crystal & space group & method & volume per atom [Å3/atom] & experiment \\
\hline
anatase TiO2 & I41/amd & PBEsol & 11.3 & volume 11.36 Å³/atom (diffraction) \\